We ran r²SCAN on Cd2 Mg6 S9 Te3 Zn4 (Pm) and found that its onset of strong absorption (10 per μm) is 3.592 eV, its reflectance at 589 nm is 17.81 %, its refractive index at 589 nm is 2.459, its extinction coefficient at 589 nm is 0.045, its refractive index at 193 nm is 2.346 and its extinction coefficient at 193 nm is 1.803.
We ran DD-RSH-CAM on C2H8MnN2O4Te2 (P21/c) (at a pressure of 8 GPa) and found that its largest spin moment on one atom is 4.644 μB.
When Fe6 Mn1 (C2/m) (ε_[010] = +3%, uniaxial) is calculated with AM05 (remark: not the ground state; doubtful), the calculated band gap is 0.00 eV.
We ran optB88-vdW on Mo1 Pt3 Si2 (P4/mmm) and found that its formation energy is -0.14 eV/atom.
We ran MN12-SX on 1T-HfSe2 (P-3m1) (ε_[0001] = +1.5%, uniaxial) and found that its calculated smallest direct gap is 2.294 eV and its hole mass (harmonic mean over directions) is 0.293 m_e. In experiments on unstrained HfSe2 (1T, P-3m1), the smallest direct gap is 2.02 eV (reflectivity).
When Mg4 Mn1 Se4 Te1 (I-4) is calculated with PET-OMat-S (machine-learned potential), the elastic constant C44 is 20.45 GPa, the Poisson's ratio (Hill average) is 0.352, the longitudinal speed of sound in a polycrystal is 4.182 km/s, the transverse speed of sound in a polycrystal is 1.996 km/s and the elastic Debye temperature is 220.2 K.
When Co1 Mn7 (Fm-3m) is calculated with HSE (remark: not the ground state; doubtful), the calculated band gap is 0.00 eV.
We ran r²SCAN on Ni3Ti-type TiPt3 ((10-10) plane strained biaxially by +0.5%) and found that its volume is 15.2 Å³/atom. Experimentally, unstrained TiPt3 (P-3m1) has a volume of 14.61 Å³/atom (diffraction).